Simulation summary

formula, symmetry, case, functional, remark, magnetization M [Bohr magnetons per atom], observed
Ag2FeSiS4, "Pc, #7", spins parallel, AM05, -, 0.50, -
Ca4Co3Ir3Pb2, "R-3m, #166", +3% biaxial strain in the (0001) plane, GGA-PBEsol, -, 0.26, -
Ba2LaCoO6, "Fm-3m, #225", -, vdW-DF2, -, 0.20, -
antifluorite K2OsBr6, -, -2% uniaxial strain along [111], GGA-PBEsol, -, 0.22, -
Sc3CoAg2, "P4/mmm, #123", -, vdW-DF-C09, -, 0.07, -
GdF3, "P6_3/mmc, #194", -, r²SCAN, -, 1.75, "GdF3 (Pnma): saturation moment per atom = 1.75 μB (powder, 2 K, VSM magnetometry)"
LiNiI4, "P2/m, #10", -, LDA, -, 0.13, -
Mn4Fe3Al, "Immm, #71", -, r²SCAN, doubtful: it relaxed to a cell whose proportions differ from the given one's by over 8%, 2.77, -
NbCo2Al, "Fm-3m, #225", on the lattice of NbIr2Al, GGA-PBEsol, -, 0.50, "unstrained NbCo2Al (L2_1, Fm-3m): saturation moment per atom = 0.338 μB"
BaMn2Sn2, "I4/mmm, #139", -, HSE12, -, 0.00, -
Zr4TiAl3, "Fmmm, #69", -, optB88-vdW, -, 0.10, -
Co4NiAl3, "P4mm, #99", -, AM05, -, 0.60, -
Pb2CrWO6, "Fm-3m, #225", "+1.6% uniaxial strain along [110], other dimensions held", GGA-PBEsol, -, 0.20, -
Cs3ReH6, "Fm-3m, #225", -, SCAN, -, 0.20, -
Fe5Co6Ga, "Cmmm, #65", +0.75% shear strain between [001] and [010], WC, -, 1.91, -
RuCo2Ir2ZnGa2, "P4mm, #99", -, BEEF-vdW, -, 0.55, -
ZrVSe4, P2/m, -, vdW-DF, -, 0.19, -
Ti4Co8Sn3Si, "R-3m, #166", -, GGA-PBEsol, -, 0.49, -
FePt5, C2/m, -, r²SCAN, -, 0.83, -
CsDyO2, "R-3m, #166", on the lattice of RbDyO2, r²SCAN, -, 1.25, -
SrCo2O3, "Cmmm, #65", +1.12% shear strain between [001] and [010], GGA-PBEsol, doubtful, 0.45, -
KMn2F7, Cmmm, -, r²SCAN+rVV10, -, 0.80, -
Fe4CoAl2, "R-3m, #166", at 2 GPa, GGA-PBEsol, -, 1.06, -
Cs2NaTiCl6, Fm-3m, at 3 GPa, r²SCAN, -, 0.10, -
BaFeRhO6, "P312, #149", at 3 GPa, r²SCAN-L, doubtful, 0.11, -
W3FeS4, "P-1, #2", -, GAM, -, 0.48, -
Fe2PdNi5, "Pmmm, #47", -, LDA, -, 1.15, -
MnFe6Pt, "Pmm2, #25", on the lattice of MnFe6Ni, BEEF-vdW, -, 2.23, -
Mn2N, "P-31m, #162", spins up-up-down, mBEEF, -, 0.54, -
CoNi2Pd, "P4/mmm, #123", -, r²SCAN, -, 0.91, -
MnFe2Pt2Pd, "P4/mmm, #123", -, revTPSS, -, 1.84, -
MoTlOCl4, "C2, #5", +3% uniaxial strain along [001], r²SCAN50, -, 0.14, -